Computed values

With GW (G₀W₀@r²SCAN), we obtain for langasite-type Ca3Ga3NbSi2O14 a calculated smallest direct band-gap energy Eg,dir of 6.27 eV, a Z_VBM of 0.77, a Z_CBM of 0.81, a calculated band-gap energy (incl. SOC) of 6.21 eV and a calculated Eg^dir (with SOC) of 6.27 eV.
Calculations on Sr3SeO6 (R-3) with r²SCAN+SOC yield a valence-band spin-splitting energy of 0.00 meV, a linear spin-splitting coefficient for holes of 0.00 eV Å, a spin-orbit-induced spin splitting in the conduction band of 0.00 meV and a spin-splitting parameter α of the conduction band of 0.00 eV Å.
Calculations on MgMnNiRh (F-43m) with DFT (r2SCAN) yield an absorption cross section per unit volume of a small sphere in water from 400 to 700 nm of 19 μm²/μm³ and an absorption cross section per unit volume of a small sphere in water from 700 to 1350 nm of 5.1 μm²/μm³.
Calculations on HfTi5Pt6 (Cmmm) with DFT (r2SCAN) yield an ωp of 5.03 eV, a vF,rms of 5.22 ×10⁵ m/s, a ρ0λ product of 10.7 ×10⁻¹⁶ Ω m², a minimum plasma frequency of 4.44 eV, a maximum plasma frequency of 5.89 eV and a ρλ product along the best axis of 8.09 ×10⁻¹⁶ Ω m².
With DFT (r2SCAN), we obtain for LaRh2AsP (P4/nmm) a ρλ along the worst axis of 38.7 ×10⁻¹⁶ Ω m².
Calculations on Sr3O2F (Cmcm) with DFT (r2SCAN) yield a Sr–O nearest-neighbor distance of 2.45 Å and a Sr–F nearest-neighbor distance of 2.56 Å.
With DFT (r2SCAN), we obtain for Y3ScRh8 (R3m) a ħω_p (intraband, unscreened) of 3.58 eV, a minimum unscreened plasma energy over polarizations of 3.51 eV, a lowest plasmon energy of 9.78 eV, a localized surface plasmon resonance quality factor −ε1/ε2 at 633 nm of 0.48, a total solar absorptance of an opaque surface of 32 % and a daylight transmittance of a 10 nm film of 17 %.
Calculations on Rb2NiRh3F12 (R-3m) with r²SCAN+U yield a zz component of the Rb electric-field-gradient tensor in its principal axis system of 0.07 ×10²¹ V/m², an EFG asymmetry parameter η at the Rb site of 0.00, a magnitude of the Rb quadrupole coupling constant of 0.211 MHz, a highest zero-field quadrupole resonance frequency of the Rb nuclei of 0.105 MHz, a zz component of the Ni electric-field-gradient tensor in its principal axis system of 0.70 ×10²¹ V/m² and an EFG asymmetry parameter η at the Ni site of 0.00.
Calculations on NdRu3B2 (P6/mmm) with DFT (r2SCAN) yield a ρλ along the worst axis of 12.5 ×10⁻¹⁶ Ω m².
Calculations on MnFeAl2 (Cmmm) with DFT (r2SCAN) yield a CIE 1976 lightness of 78, a CIE 1976 a* coordinate of -2, a b* value of 2 and a CIE 1976 a,b chroma of 3.
With DFT (r2SCAN), we obtain for Rb2NaHoF6 (I4/m) a zz component of the Rb electric-field-gradient tensor in its principal axis system of -0.97 ×10²¹ V/m², an EFG asymmetry parameter η at the Rb site of 0.00, a magnitude of the Rb quadrupole coupling constant of 3.14 MHz, a highest zero-field quadrupole resonance frequency of the Rb nuclei of 1.57 MHz, a zz component of the Na electric-field-gradient tensor in its principal axis system of 0.046 ×10²¹ V/m² and an EFG asymmetry parameter η at the Na site of 0.00.
With DFT (r2SCAN), we obtain for Ca2CrN2 (C2/m) a largest sphere-integrated spin magnetisation of 0.85 μ_B.
Calculations on Pd2ZrAl (P63/mmc) with DFT (r2SCAN) yield a CIE 1976 lightness of 73, a CIE 1976 a* coordinate of -4, a b* value of -6 and a CIE 1976 a,b chroma of 7.
Calculations on LiAc2TaS6 (R-3) with DFT (r2SCAN) yield a mean atomic volume of 22.5 Å3/atom.
Calculations on TiTe2 (P63mc) with r²SCAN+rVV10 yield a N(EF) of 0.45 per eV per atom.
Calculations on CsLiPbBr4 (P21/m) with r²SCAN shifted to the HSE06 gap+SOC yield a static refractive index n(0) of 1.97, a high-frequency relative permittivity of 3.89, a n(589 nm) of 2.06, a long-wavelength refractive-index anisotropy of 0.103, a birefringence (λ = 589 nm) of 0.118 and an Abbe number Vd of 15.
With r²SCAN+rVV10, we obtain for Sr5Sb3 (P63/mcm) a mean atomic volume of 36.2 Å3/atom. Experimentally, Sr5Sb3 (Pnma) has a volume of 36.32 Å³/atom (130 K, diffraction).
Calculations on W2RuIr5 (Amm2) with DFT (r2SCAN) yield an ωp of 4.89 eV, a vF,rms of 5.41 ×10⁵ m/s, a ρ0λ product of 11.8 ×10⁻¹⁶ Ω m², a minimum plasma frequency of 4.66 eV, a maximum plasma frequency of 5.30 eV and a ρλ product along the best axis of 10.1 ×10⁻¹⁶ Ω m².
Calculations on KBiGeS3 (P21/m) with hybrid DFT (HSE06) yield a calculated E_gap of 1.56 eV.
Calculations on Pb5MnS6 (C2/m) with r²SCAN+rVV10 yield a net spin moment of 0.00 μ_B/atom.
With DFT (r2SCAN), we obtain for rankinite (Ca3Si2O7) a mean atoms-in-molecules (AIM) charge on Ca of 1.63 e, a mean atoms-in-molecules (AIM) charge on Si of 3.30 e and a mean atoms-in-molecules (AIM) charge on O of -1.64 e.
With DFT (r2SCAN), we obtain for Ni5PdSbTe2 (I4mm) (remark: metallic, and in good metals electrons carry most of the heat) a K/μ of 3.21, a longitudinal speed of sound of 4.19 km/s, a shear-wave speed cs of 1.96 km/s, a mean acoustic wave velocity of 2.21 km/s, a θD of 260 K and a κL,min of 0.71 W m-1 K-1.
With DFT (r2SCAN), we obtain for EuScGe2O7 (C2) a mean atomic volume of 13.3 Å3/atom.
With DFT (r2SCAN), we obtain for TaNiRuIr (Pmmm) a formation energy from the elements of -0.46 eV atom⁻¹.